Calculations on Al3Ru5 (P-6m2) with HSE yield a calculated bandgap energy of 0.00 eV.

With DD-r²SCANH, we obtain for HfSrAs2O8 (P-3m1) a calculated bandgap energy of 7.59 eV.

With MN15, we obtain for PbSnGe2Si8 (P1) a calculated bandgap energy of 1.80 eV.

With r²SCAN+rVV10+SOC, we obtain for Ag2TeI6 (R-3) a calculated bandgap energy of 1.11 eV.

Calculations on YZnSbS (R-3m) with r²SCAN+D3(BJ) yield a calculated bandgap energy of 0.43 eV.

With r²SCAN, we obtain for Tl2GeClBr3 (Immm) a calculated bandgap energy of 1.24 eV.

With HISS, we obtain for CrGeF6 (P-1) (in the unit cell of CuGeF6) a calculated bandgap energy of 4.94 eV.

Calculations on Li2TeS (Cm) with evGW0@r²SCAN yield a calculated bandgap energy of 2.17 eV.

Calculations on Cd2Cu2Ba2S5 (C2/m) with DFT-LDA yield a calculated bandgap energy of 0.99 eV. As measured, it has a band gap of 2.21 eV (UV-vis diffuse reflectance).

Calculations on Zn3CdTe4 (R3m) with GW (G₀W₀@r²SCAN) yield a calculated bandgap energy of 2.03 eV.

With HSE, we obtain for InAl3PAs3 (Cm) a calculated bandgap energy of 0.00 eV.

With HSE, we obtain for BeZnCd4Se6 (Cm) (on the lattice of BeZnCd4S6) a calculated bandgap energy of 2.47 eV.

Calculations on PbSnGa2Sr3 (Imm2) with HSE yield a calculated bandgap energy of 0.00 eV.

Calculations on AgSrI6 (P-1) with SOGGA yield a calculated bandgap energy of 0.00 eV.

Calculations on Ga2In (Fd-3m) (in the unit cell of MgGa2) with r²SCAN+D3(BJ) yield a calculated bandgap energy of 0.00 eV.

With r²SCAN+rVV10, we obtain for K2MnCl4Br2 (I4/mmm) (+1.2% biaxial strain in the (001) plane) a calculated bandgap energy of 0.78 eV.